Mo, slab cut parallel to the (110) plane, about 9 Å thick, with silver in place of the outermost molybdenum
functional: DFT (LDA)
density of electronic states g(E) within roughly 0.2 eV on either side of the Fermi level: 0.601 states/eV per atom

Si4H, two-dimensional crystal, F substitution at the outermost H sites
functional: DFT-PBEsol
valence band maximum below the vacuum level: 6.6 eV

γ-MoC, neutral V_{Mo}, supercell size: 36 atoms, chemical potential limit: C-rich
functional: SCAN
remark: doubtful: it includes the strain energy of another functional's geometry
formation enthalpy: 5.8 eV

L10 NiFe (P4/mmm)
functional: DFT-PBEsol
net magnetization: 1.6 μB/atom
expt.: Fe0.5Ni0.5 (alloy, Fm-3m): saturation moment per atom 1.69 μB (experimental value quoted from Swartzendruber et al.)

IrPt7 (Cmmm), In substituting for Ir, 1 in 4
functional: DFT-PBEsol
substitution energy E_sub: -1.5 eV

NaLuS2 (R-3m), (11-20) surface, 5.7 Å film
functional: hybrid DFT (HSE06)
calculated VBM–CBM gap: 2.8 eV

GeSi3 (C2/m), (100) facet, H-capped slab of thickness 19.0 Å
functional: DFT-PBE
remark: doubtful: it includes the strain energy of another functional's geometry
surface formation energy with respect to the bulk and H2 molecules: 0.216 J/m2

Ge7Si5 (P3m1), B_{Si} (site 4 of 5), 1 in every 15 substituted
functional: PET-OMat-S (machine-learned potential)
substitution energy E_sub: 0.9 eV

SnGeSi2O8 (Cmmm), neutral Si vacancy, 24-atom cell, from the pure elements
functional: SevenNet-0+D3(BJ) (machine-learned potential)
formation enthalpy: 14.1 eV

Zr2NiZnAl2 (C2/m)
functional: PET-OMat-S (machine-learned potential)
volume per atom: 17 A^3/atom

Cd2SeS (P-4m2), neutral S_{Se} (site 1 of 2), 24-atom supercell, referenced to the pure elements
functional: DFT-PBEsol
remark: doubtful
formation enthalpy: -0.1 eV

Ge4SSe3 (Pm), Al_{Ge} (site 4 of 4), x_Al = 6.25%
functional: rev-vdW-DF2
total magnetic moment per cell: 1 μ_B
largest local spin magnetic moment μ_spin: 0.133 μ_B